We ran HSE06@PBE on Sr2ZrHfO6 in I4/m and found that its theoretical bandgap energy is 5.65 eV.
When AlIn2P3 in P3m1 (+2% biaxial strain parallel to (11-20)) is calculated with GW (G₀W₀@PBE), the theoretical bandgap energy is 1.31 eV.
When SnSi3C4 in P3m1 (-1.5% biaxial strain parallel to (0001)) is calculated with PBE0, the theoretical bandgap energy is 2.43 eV.
As measured, CaS (Fm-3m) has a band gap of 4.41 eV. We ran HSE06@PBE on oldhamite (calcium sulfide) and found that its theoretical bandgap energy is 3.51 eV.
We ran HSEsol on AlSrLi3Te4 in P-43m and found that its theoretical bandgap energy is 2.15 eV.
We ran DFT-HSE06 on Mn2CaSb2 in P-3m1 and found that its theoretical bandgap energy is 0.86 eV.
When unstrained BP (zinc blende, F-43m) is measured, the band gap is 2.0 eV. We ran GFN1-xTB (tight binding) on zinc-blende boron phosphide (-3% biaxial strain parallel to (111)) and found that its theoretical bandgap energy is 1.86 eV.
When La2Au2GeIn in P3m1 (+3% uniaxial strain along [1-100]) is calculated with DFT-PBEsol, the theoretical bandgap energy is 0.00 eV.
Experimentally, unstrained Al2S3 (α, P61) has a band gap of 4.1 eV (300 K). We ran PBE+D2 on aluminum sulfide in R-3c (+3% biaxial strain parallel to (0001)) and found that its theoretical bandgap energy is 2.37 eV.
We ran DFT-PBEsol on boron antimonide in I4/mmm and found that its theoretical bandgap energy is 0.00 eV.
When NbTaLi2O6 in C2 (-4.5% biaxial strain parallel to (001)) is calculated with DFT-PBE, the theoretical bandgap energy is 3.45 eV.
When ZnHgCd2Se4 in Cm is calculated with DFT-PBE (remark: doubtful: the gap is so narrow that the bands may be crossed or inverted), the theoretical bandgap energy is 0.10 eV.
We ran LDA+SOC on Al7Ru2Nb3 in Fmmm (-1% biaxial strain parallel to (100)) and found that its theoretical bandgap energy is 0.00 eV.
When Mg2Cd4S3Se3 in P3m1 (at 6 GPa) is calculated with HSE06@PBE, the theoretical bandgap energy is 2.07 eV.
When SnTiPb2O6 in Pmm2 is calculated with DFT-PBE, the theoretical bandgap energy is 1.91 eV.
We ran PW91 on ZrHfO4 in P-4m2 and found that its theoretical bandgap energy is 4.24 eV.
In experiments on BiTeCl (P63mc), the band gap is 0.77 eV (an absorption edge that doping may raise slightly, at 5 K, by infrared transmission, on thin flakes). When bismuth tellurochloride in P63mc (-0.8% biaxial strain parallel to (0001)) is calculated with PBE0, the theoretical bandgap energy is 2.47 eV.
When Al2SnGeO6 in R3 (+1.2% biaxial strain parallel to (0001)) is calculated with PBE0@PBE, the theoretical bandgap energy is 3.04 eV.
We ran GLLB-SC on AlGaHfMoO8 in Cm (+2.4% biaxial strain in the (010) plane) and found that its theoretical bandgap energy is 3.30 eV.
We ran DFT-HSE06 on Ge3Hf3N8 in P-6 (+1% biaxial strain parallel to (0001)) and found that its theoretical bandgap energy is 2.87 eV.
We ran HSE06@PBE on barium nonahydridorhenate in P63/mmc (constrained to the SrReH9 lattice) and found that its theoretical bandgap energy is 4.74 eV.
We ran HSE06+D3(BJ) on In5BSbPAs4 in Pm (remark: doubtful: the step to a band edge, which was taken from another method's bands, may not hold here) and found that its theoretical bandgap energy is 0.00 eV.
Measurements on unstrained LaAlO3 (perovskite, R-3c) find a band gap of 5.6 eV. We ran DFT-HSE06 on cubic lanthanum aluminate (+4.5% biaxial strain parallel to (111)) and found that its theoretical bandgap energy is 4.51 eV.
When CaRb2H4 in I4/mmm (-1% biaxial strain parallel to (110)) is calculated with HSE06@PBE, the theoretical bandgap energy is 4.47 eV.
When unstrained GaP0.5As0.5 (alloy, F-43m) is measured, the band gap is 2.05 eV. We ran GW (G₀W₀@PBE) on CuPt-ordered Ga2PAs in R3m (under uniaxial strain of +3% in the [0001] direction) and found that its theoretical bandgap energy is 1.24 eV.
We ran DFT-PBE on PX-phase lead titanate and found that its theoretical bandgap energy is 2.26 eV.
When a 2D sheet of BiSbS3 (constrained to the BiSbSe3 lattice) is calculated with DFT-PBE, the theoretical bandgap energy is 0.58 eV.
We ran rev-vdW-DF2 on SnPbI6 in R3 (-2.4% [11-20] uniaxial strain, lateral dimensions fixed) and found that its theoretical bandgap energy is 0.48 eV.
We ran HSE06@PBE on In2GaAlO6 in Cm (+1.6% uniaxial strain along [010], other dimensions held) and found that its theoretical bandgap energy is 3.05 eV.
When Ga2AlSb3 in P3m1 is calculated with GW (G₀W₀@PBE), the theoretical bandgap energy is 0.86 eV.
When Ti3HfO8 in C2/m (strained +2.4% in shear between [001] and [010]) is calculated with DFT-HSE06, the theoretical bandgap energy is 3.40 eV.
We ran DFT-PBEsol on PbCo in Pm-3m (constrained to the CoSn lattice) and found that its theoretical bandgap energy is 0.00 eV.